Ti2SSe2Te in P3m1 (+1.5% biaxial strain in the (0001) plane) was studied in optB88-vdW (remark: doubtful), where its near-Fermi-level density of states (DOS, window half-width ≈ 0.2 eV) equals 0.522 states/eV per atom.

Within DFT-PBEsol, orthorhombic PdFe7 in Cmmm (+2% uniaxial strain along [100], other dimensions held) is found to have a near-Fermi-level density of states (DOS, window half-width ≈ 0.2 eV) of 0.926 states/eV per atom, a spin polarisation of the electronic states near the Fermi level of -12.45 % and a largest single-site spin moment (m_max) of 2.724 Bohr magnetons.

AgAlSSe in R3m was studied in r2SCAN+D3(BJ) (remark: without LO-TO splitting), where its maximum zone-center phonon frequency (no LO-TO splitting) equals 556 cm⁻¹.

Within MACE-MPA-0 (machine-learned potential), Au4Cu2Pd3In3 in P3m1 (remark: without LO-TO splitting) is found to have a maximum zone-center phonon frequency (no LO-TO splitting) of 279 cm⁻¹.

Within MACE-MPA-0+D3(BJ) (machine-learned potential), AgCuSe in Cmcm is found to have an average volume per atom of 19.3 A^3/atom. In experiments on AgCuSe (Pmmn), the volume is 17.57 Å³/atom (diffraction).

Within DFT (LDA), AsFeO3 in R3m is found to have a net magnetization of 0.00 Bohr magnetons per atom.

trigonal MoHfN2 in P3m1 was studied in PET-OMat-S (machine-learned potential), where its average volume per atom equals 11.1 A^3/atom.

Within GW (G0W0 from PBE), trigonal Li2ZrN2 (lithium zirconium nitride) in P-3m1 (+3% uniaxial strain along [11-20], other dimensions held) is found to have a calculated minimum direct energy gap of 3.348 eV.

Within SevenNet-0 (machine-learned potential), orthorhombic Sn4S2SeTe in Pmmm is found to have a minimum optical phonon frequency ω_min at the Γ point (imaginary modes negative) of -131.3 cm⁻¹.

Within PBE+D3(BJ), monoclinic MoW3S4Se4 in Cm (+1.6% biaxial strain in the (100) plane) is found to have a d_max from S to its first coordination shell of 2.418 Å and an ε_⊥ (normal to the (100) plane) of -0.576 %.

orthorhombic BiCuO2 in Pnma was studied in DFT-PBEsol, where its average volume per atom equals 14.3 A^3/atom.

Within DFT-PBEsol, monoclinic MoWSi4 in P2 is found to have an a-axis lattice constant of 4.582 Å, a lattice parameter b of 6.590 Å, a c-axis length of 7.935 Å, a mass density of 8.152 g cm⁻³, a ⟨d_NN⟩ of 2.556 Å and a conventional unit cell angle β of 90.05 degrees.

Within PBE+D3(BJ), hexagonal MoTaSe4 in P-6m2 (-2.25% biaxial strain in the (0001) plane) is found to have a near-Fermi-level density of states (DOS, window half-width ≈ 0.2 eV) of 0.449 states/eV per atom, an E_strain of 14.87 meV per atom and a ⟨σ_∥⟩ (tension positive) of -5.191 GPa.

Within DFT (LDA), orthorhombic Sn2Zn3Cu in Pmm2 (+0.5% biaxial strain in the (100) plane) is found to have a calculated bandgap of 0.00 eV.

monoclinic BiMn2CuSe4 in Cm was studied in PET-OMat-S (machine-learned potential), where its average volume per atom equals 26.8 A^3/atom.

Within SevenNet-0 (machine-learned potential), orthorhombic Zr2CaBaO6 in Amm2 (remark: without LO-TO splitting) is found to have a maximum zone-center phonon frequency (no LO-TO splitting) of 751 cm⁻¹.

B2 ZnY in Pm-3m was studied in PET-OMAD-S (machine-learned potential), where its average volume per atom equals 21.8 A^3/atom. Measurements on it find a volume of 22.56 Å³/atom (diffraction).

rhombohedral AgLi3H4 in R-3m was studied in SevenNet-l3i5+D3(BJ) (machine-learned potential), where its formation enthalpy equals -0.24 eV atom⁻¹.

Within PBE+D3(BJ), beta-hafnium nitride bromide in R-3m is found to have an average volume per atom of 18.2 A^3/atom. As measured, HfNBr (Pmmn) has a volume of 21.12 Å³/atom (diffraction).

Within HSE06@PBE, monoclinic SiO2 (silica) in Cc (-1.5% uniaxial strain along [100]) is found to have a calculated minimum direct energy gap of 7.390 eV. Experiment gives unstrained SiO2 (P42/mnm) an optical gap of 8.75 eV (single crystal, 290 K, optical absorption threshold).

Within DFT-r2SCAN, tetragonal TaInAg2O5 in P4mm (at 15 GPa) (remark: doubtful: the gap is so narrow that the bands may be crossed or inverted) is found to have a calculated minimum direct energy gap of 0.267 eV.

zinc-blende boron arsenide was studied in DFT-PBE, where its average volume per atom equals 13.9 A^3/atom. When it is measured, the volume is 13.63 Å³/atom (diffraction).

Within PBE+D3(BJ), trigonal HfTe2 (hafnium ditelluride) in P-3m1 (+1% biaxial strain in the (0001) plane) is found to have a minimum optical phonon frequency ω_min at the Γ point (imaginary modes negative) of 99.63 cm⁻¹.

Within PET-MAD-S 1.6 (machine-learned potential), Al2Cu in P4/mmm is found to have an average volume per atom of 15.9 A^3/atom. Experimentally, Al2Cu (I4/mcm) has a volume of 14.96 Å³/atom (diffraction).